First-principles data

| crystal | space group | case | functional | remark | result | experiment |
|---|---|---|---|---|---|---|
| AgK$_2$Sb | Cmcm | [100] axis strained uniaxially by -0.75% | DFT-PBEsol | without LO-TO splitting | highest zone-center phonon 197 cm-1 | - |
| AlAg$_2$Lu$_3$ | P$\bar{3}$m1 | in the Y$_3$Ag$_2$Al lattice | DFT-r2SCAN | - | resistivity at 300 K 38.5 μΩ cm | - |
| Ni$_5$As | Cmmm | - | WC | - | calculated band gap 0.00 eV | - |
| Ca4N2ClI | R-3m | - | DFT-r2SCAN | - | calculated band gap 2.69 eV | - |
| PbLi$_2$GeS$_4$ | I$\bar{4}$2m | - | rev-vdW-DF2 | - | formation energy -0.96 eV/atom | - |
| ε-Ti2N | P42/mnm | -2% biaxial strain in the (110) plane | MACE-MPA-0 (machine-learned potential) | - | volume 12.0 Å³/atom | unstrained Ti2N (P42/mnm): volume = 12.37 Å³/atom (diffraction) |
| rock-salt titanium(IV) carbide | - | - | HSE03 | without LO-TO splitting | highest zone-center phonon 532 cm-1 | - |
| AlNiMoW | F$\bar{4}$3m | - | DFT-HSE06 | - | calculated band gap 0.00 eV | - |
| Ba3Mg3AsP2H3 | R3 | - | DFT-r2SCAN | - | volume 21.7 Å³/atom | - |
| Mn$_3$Sr$_2$As$_2$O$_2$ | I$\bar{4}$m2 | in the Ba$_2$Mn$_3$As$_2$O$_2$ lattice | DFT-r2SCAN | - | lowest optical phonon at the zone centre (negative if imaginary) 56.37 cm⁻¹ | - |
| CsAu2F3 | Immm | - | DFT-r2SCAN | doubtful: two programs disagree under PBEsol | lattice constant c 15.00 Å | - |
| Sr$_2$GeSe$_4$ | Ama2 | (001) biaxial strain, ε$_∥$ = -2.25%, ε$_⊥$ = 0 | DFT-r2SCAN | - | calculated smallest direct gap 2.075 eV | unstrained Sr2GeSe4 (Ama2): band gap = 2.0 eV (optical) |
| AcMgSiBr | R$\bar{3}$m | - | HSE06+D3(BJ) | - | lowest optical phonon at the zone centre (negative if imaginary) 39.24 cm⁻¹ | - |
| tin(IV) oxide (SnO$_2$) | Ama2 | - | PET-OMAD-S (machine-learned potential) | - | volume 22.2 Å³/atom | SnO2 (P42/mnm): volume = 11.92 Å³/atom (diffraction) |
| ordered Ga$_{0.75}$Al$_{0.25}$As | Cm | - | PBE0 | - | calculated smallest direct gap 1.779 eV | Ga0.75Al0.25As (alloy, F-43m): band gap = 1.81 eV (film, 300 K, direct, reflectivity) |
| GaCoMn$_2$ | F$\bar{4}$3m | - | DFT-r2SCAN | without LO-TO splitting | highest zone-center phonon 284 cm-1 | - |